Simulation summary

When triclinic VTcCl$_{5}$F (space group P1, No. 1) is calculated with r2SCAN+U, the magnetic moment per atom is 0.00 μ_B/atom.
As measured, CaCO3 (R-3c) has a formation enthalpy of -1206.9 kJ/mol, or -2.5017 eV/atom (limestone (calcite), 298.15 K). We ran HSE06 on calcite (calcium carbonate) and found that its heat of formation is -2.35 eV atom⁻¹.
We ran r2SCAN on Nb4Ir4Be3Ga4 (space group P-43m) and found that its D$_{calc}$ is 10.78 g/cm3, its cohesive energy is 5.51 eV atom⁻¹ and its electronic DOS g(E$_{F}$) is 0.55 per eV per atom.
We ran r2SCAN on Ca2MnSb2 (space group P42/mcm) and found that its cell volume per atom is 28.6 Å³/atom.
When rhombohedral Ba$_{5}$Mn$_{2}$Te$_{2}$F$_{10}$ (space group R-3m, No. 166) is calculated with r2SCAN, the D$_{calc}$ is 4.79 g/cm3, the energy relative to the most stable decomposition products is 34 meV atom⁻¹ and the cohesive energy is 4.97 eV atom⁻¹.
We ran HSE06 on RbBa2Nb3O10 (space group Amm2) and found that its calculated band gap E$_{g}$ is 2.02 eV.
When triclinic H$_{2}$Cl$_{2}$O$_{5}$ (space group P1, No. 1) is calculated with PBE+D3, the cell volume per atom is 14.9 Å³/atom.
In the lab, NbCl5 (C2/m) shows a volume of 26.88 Å³/atom (diffraction). We ran r2SCAN on triclinic NbCl$_{5}$ (niobium pentachloride) (space group P-1, No. 2) and found that its cell volume per atom is 28.5 Å³/atom.
Experimentally, HgIn2S4 (Fd-3m) has a band gap of 2.0 eV (spinel). When mercury indium sulfide thiospinel (start: r²SCAN) is calculated with GW (G0W0 from r2SCAN), the calculated band gap E$_{g}$ is 1.53 eV.
When trigonal NaSbTeO$_{6}$ (space group P312, No. 149) is calculated with r2SCAN, the calculated band gap E$_{g}$ is 3.27 eV.
We ran r2SCAN+U on Cs2FeO(PO4) (space group Pmn21) and found that its heat of formation is -2.27 eV atom⁻¹.
When VCr2B2C (space group Cmmm) (no spin) is calculated with r2SCAN, the cell volume per atom is 8.6 Å³/atom.
When NiMo2O7 (space group R-3) is calculated with r2SCAN+U (remark: the magnetic order is undecided), the largest atomic magnetic moment is 1.71 μ_B, the net magnetization is 0.13 T and the E(lowest non-FM order) − E(FM) is 0.0 meV per magnetic atom.
When rhombohedral Li$_{5}$CdSnBi (space group R3m, No. 160) is calculated with PBE, the heat of formation is -0.42 eV atom⁻¹.
When perovskite KCoF3 (space group Pm-3m) (element: Co) is calculated with r2SCAN+U+V, the mean r2SCAN linear-response U is 6.46 eV and the r2SCAN linear-response inter-site V averaged over the ligands is 1.36 eV.
We ran r2SCAN+rVV10 on orthorhombic ZrBrCl$_{2}$ (space group Pmmn, No. 59) and found that its cell volume per atom is 27.9 Å³/atom.